DFT results

formula	case	theory	mean atomic volume [Å^3/atom]	observed
B2 CoFe	at 1.5 GPa	LDA	10	CoFe (Pm-3m) at ambient pressure: volume = 11.66 Å³/atom (diffraction)